{"formula": "3C-silicon carbide", "sg": "F4̄3m, no. 216", "case": "under biaxial strain of +4.5% in the (110) plane", "xc": "PET-OMat-S (machine-learned potential)", "average volume per atom [Å^3/atom]": 11.3, "measured": "unstrained SiC (F-43m): volume = 10.35 Å³/atom (diffraction)"}
{"formula": "D022 vanadium trialuminide", "case": "under biaxial strain of +2% in the (001) plane", "xc": "r2SCAN", "average volume per atom [Å^3/atom]": 14.9}
{"formula": "intermetallic LaZn₅", "sg": "P6/mmm, no. 191", "xc": "PET-OMAD-S (machine-learned potential)", "average volume per atom [Å^3/atom]": 17.3, "measured": "volume = 18.36 Å³/atom (296 K, diffraction)"}
{"formula": "TaSbS₂", "sg": "P6̄m2, no. 187", "xc": "PET-OMat-S (machine-learned potential)", "average volume per atom [Å^3/atom]": 21.1}
{"formula": "breithauptite (nickel antimonide)", "sg": "P6₃/mmc, no. 194", "xc": "PET-OMAD-S (machine-learned potential)", "average volume per atom [Å^3/atom]": 16.9, "measured": "volume = 17.22 Å³/atom (diffraction)"}
{"formula": "D03 Cu₃Al", "case": "at p = 15 GPa", "xc": "PBE", "average volume per atom [Å^3/atom]": 11.5}
{"formula": "TlI", "sg": "Cmcm", "xc": "PBE", "average volume per atom [Å^3/atom]": 42.3, "measured": "volume = 38.86 Å³/atom (diffraction)"}
{"formula": "intermetallic CrMo", "sg": "Pm3̄m, no. 221", "xc": "PBEsol", "average volume per atom [Å^3/atom]": 13.3}
{"formula": "InGaAlN₃ (indium gallium aluminum nitride)", "sg": "P3m1, no. 156", "xc": "PET-MAD-S 1.6+D3(BJ) (machine-learned potential)", "average volume per atom [Å^3/atom]": 12.3}
{"formula": "ScB2C2", "sg": "P4/mbm", "xc": "r2SCAN", "average volume per atom [Å^3/atom]": 9.1}
{"formula": "rock-salt NaCl", "sg": "Fm-3m", "xc": "PBEsol", "average volume per atom [Å^3/atom]": 21.9, "measured": "volume = 22.43 Å³/atom (diffraction)"}
{"formula": "B3N2P", "sg": "I-4m2", "xc": "MACE-MPA-0+D3(BJ) (machine-learned potential)", "remark": "doubtful: it relaxed to a cell whose proportions differ from the given one's by over 8%", "average volume per atom [Å^3/atom]": 7.5}
{"formula": "Ti2AlC MAX phase", "sg": "P63/mmc", "case": "-2% biaxial strain in the (0001) plane", "xc": "PBEsol", "average volume per atom [Å^3/atom]": 13.2}
{"formula": "CaCN2", "sg": "R-3m", "xc": "BLYP", "average volume per atom [Å^3/atom]": 15.2, "measured": "volume = 14.54 Å³/atom (diffraction)"}
{"formula": "CsCl-type RuGa", "case": "at p = 1.5 GPa", "xc": "PET-MAD-S 1.6 (machine-learned potential)", "average volume per atom [Å^3/atom]": 13.4, "measured": "RuGa (Pm-3m) at ambient pressure: volume = 13.64 Å³/atom (diffraction)"}
{"formula": "fluorite-type tin dioxide", "sg": "Fm3̄m, no. 225", "xc": "rigid-ion Morse (force field)", "average volume per atom [Å^3/atom]": 10.9, "measured": "SnO2 (P42/mnm): volume = 11.97 Å³/atom (diffraction)"}
{"formula": "SrZn2P2", "sg": "P-3m1", "xc": "PET-OMAD-S (machine-learned potential)", "average volume per atom [Å^3/atom]": 19.9}
{"formula": "ordered ZnSe₀.₇₅S₀.₂₅", "sg": "P4̄3m, no. 215", "xc": "PET-OMAD-S (machine-learned potential)", "average volume per atom [Å^3/atom]": 21.5}
{"formula": "antifluorite sodium sulfide", "sg": "Fm3̄m, no. 225", "case": "at p = 1.5 GPa", "xc": "PET-MAD-S 1.6 (machine-learned potential)", "average volume per atom [Å^3/atom]": 21.9, "measured": "Na2S (Fm-3m) at ambient pressure: volume = 23.39 Å³/atom (diffraction)"}
{"formula": "MgZn₂O₃ (magnesium zinc oxide)", "sg": "P3m1, no. 156", "xc": "SevenNet-0 (machine-learned potential)", "average volume per atom [Å^3/atom]": 12.4}
{"formula": "NbIr3", "sg": "Pm-3m", "xc": "r2SCAN", "average volume per atom [Å^3/atom]": 14.8, "measured": "volume = 14.72 Å³/atom (diffraction)"}
{"formula": "cubic perovskite cesium cadmium chloride", "xc": "PET-OMat-S (machine-learned potential)", "average volume per atom [Å^3/atom]": 30.3, "measured": "volume = 28.12 Å³/atom (diffraction)"}
{"formula": "beta-titanium", "xc": "GFN1-xTB (tight binding)", "average volume per atom [Å^3/atom]": 17.7, "measured": "volume = 17.68 Å³/atom (298 K, diffraction)"}
{"formula": "AlB2-type zirconium diboride", "case": "-0.8% strain applied along the [112̄0] axis", "xc": "PBE", "average volume per atom [Å^3/atom]": 10.2, "measured": "unstrained ZrB2 (P6/mmm): volume = 10.18 Å³/atom (diffraction)"}
{"formula": "Al2BAs3", "sg": "I-4m2", "case": "-1% biaxial strain in the (110) plane", "xc": "PBEsol+D3(BJ)", "average volume per atom [Å^3/atom]": 19.2}
{"formula": "A15 trivanadium silicide", "xc": "PBE+rVV10L", "average volume per atom [Å^3/atom]": 12.9, "measured": "volume = 13.24 Å³/atom (diffraction)"}
{"formula": "bcc tantalum", "xc": "r2SCAN", "average volume per atom [Å^3/atom]": 18.1, "measured": "volume = 18.06 Å³/atom (diffraction)"}
{"formula": "cubic Laves phase yttrium dialuminide", "xc": "LDA", "average volume per atom [Å^3/atom]": 19.3}
{"formula": "CaBe₂As₂ (calcium beryllium arsenide)", "sg": "P3̄m1, no. 164", "xc": "WC", "average volume per atom [Å^3/atom]": 17.4}
{"formula": "cubic lithium sulfide", "xc": "revPBE", "average volume per atom [Å^3/atom]": 16.2, "measured": "volume = 15.62 Å³/atom (diffraction)"}
{"formula": "intermetallic CaCu₅", "sg": "P6/mmm, no. 191", "xc": "MACE-MPA-0 (machine-learned potential)", "average volume per atom [Å^3/atom]": 15.4}
{"formula": "NbSiAs", "sg": "P4/nmm, no. 129", "xc": "PBEsol", "average volume per atom [Å^3/atom]": 15.9, "measured": "volume = 16.04 Å³/atom (diffraction)"}